{"formula": "tetragonal ordered Ga0.8Al0.2P", "sg": "I-4", "xc": "HSE06@PBE", "computed band gap [eV]": 2.36}
{"formula": "orthorhombic ordered LiGa0.5In0.5O2", "sg": "C222_1", "xc": "mBJ", "computed band gap [eV]": 4.28}
{"formula": "CsBC7", "sg": "Amm2", "xc": "r2SCAN meta-GGA", "computed band gap [eV]": 0.49}
{"formula": "orthorhombic BiCu2SbS4", "sg": "Pmn2_1", "xc": "DFT (PBE)", "computed band gap [eV]": 0.57}
{"formula": "rhombohedral ScSbSe2Te", "sg": "R3m", "case": "sheet, 3 layers", "xc": "optB88-vdW", "remark": "doubtful: so small a gap may close between the k-points", "computed band gap [eV]": 0.03}
{"formula": "cubic ordered Sn0.5Ge0.5(110) surface", "sg": "F-43m", "case": "8.8 Å film, hydrogen-capped", "xc": "DFT (PBE)", "computed band gap [eV]": 0.58}
{"formula": "2H-lanthanum(II) bromide", "xc": "PBE+D3(BJ)", "computed band gap [eV]": 0.00}
{"formula": "tetragonal Mg5ZnO6 (magnesium zinc oxide)", "sg": "P-4m2", "xc": "DFT-LDA", "computed band gap [eV]": 2.14}
{"formula": "monoclinic YCBr", "sg": "C2/m", "xc": "DFT (PBE)", "computed band gap [eV]": 0.00, "experimental value": "band gap = 0 eV (a metal, no gap)"}
{"formula": "rhombohedral SnPbSeTe(11-20) surface", "sg": "R3m", "case": "4.4 Å film", "xc": "HSEsol", "computed band gap [eV]": 1.55}
{"formula": "monoclinic Sb3GaSeS3Te2", "sg": "Cm", "case": "sheet, 2 layers", "xc": "HSE06@PBE", "computed band gap [eV]": 0.49}
{"formula": "orthorhombic ordered Hf0.5Ti0.5N(001) surface", "sg": "Pmmn", "case": "10.5 Å film", "xc": "r²SCAN+D3(BJ)-ATM", "computed band gap [eV]": 0.00}
{"formula": "orthorhombic GaPO4 (gallium(III) phosphate)", "sg": "C222_1", "case": "(110)-oriented surface, 4.8 Å film", "xc": "HSE06@PBE", "computed band gap [eV]": 6.43, "experimental value": "bulk GaPO4 (P3121): band gap = 7.1 eV"}
{"formula": "tetragonal CsRb4Ca2As3 (cesium rubidium calcium arsenide)", "sg": "I4/mmm", "xc": "optB88-vdW", "computed band gap [eV]": 0.00}
{"formula": "monoclinic Ga2Cd3GeO8", "sg": "Cm", "xc": "PBE0@PBE", "computed band gap [eV]": 2.42}
{"formula": "Al5InP3As3", "sg": "Pm", "xc": "PBE0", "computed band gap [eV]": 2.69}
{"formula": "hexagonal germanium(IV) oxide(0001) surface", "case": "5.6 Å film", "xc": "HSE06@PBE", "computed band gap [eV]": 3.92, "experimental value": "bulk GeO2 (hexagonal, quartz type, P3121): band gap = 6.6 eV"}
{"formula": "InGaSeTe", "sg": "Pm", "xc": "HSE06 hybrid DFT", "computed band gap [eV]": 0.70}
{"formula": "trigonal ordered W0.5Mo0.5N", "sg": "P-3m1", "xc": "DFT-LDA", "computed band gap [eV]": 0.00}
{"formula": "Ru2PAs", "sg": "Pmc21", "case": "(010) surface, 13.0 Å film", "xc": "DFT (PBE)", "computed band gap [eV]": 0.00}
{"formula": "monoclinic ordered In0.4Ga0.2Al0.4As(010) surface", "sg": "Cm", "case": "8.3 Å film", "xc": "PW91", "computed band gap [eV]": 1.21}
{"formula": "monoclinic HfSnS4 (hafnium tin sulfide)", "sg": "C2/m", "case": "sheet, 3 layers", "xc": "PBE+D3(BJ)", "computed band gap [eV]": 0.23}
{"formula": "YNbSe4", "sg": "P2/m", "xc": "vdW-DF", "computed band gap [eV]": 0.00}
{"formula": "monoclinic ordered Sn0.75Ge0.25(001) surface", "sg": "C2/c", "case": "6.0 Å film", "xc": "WC", "computed band gap [eV]": 0.00}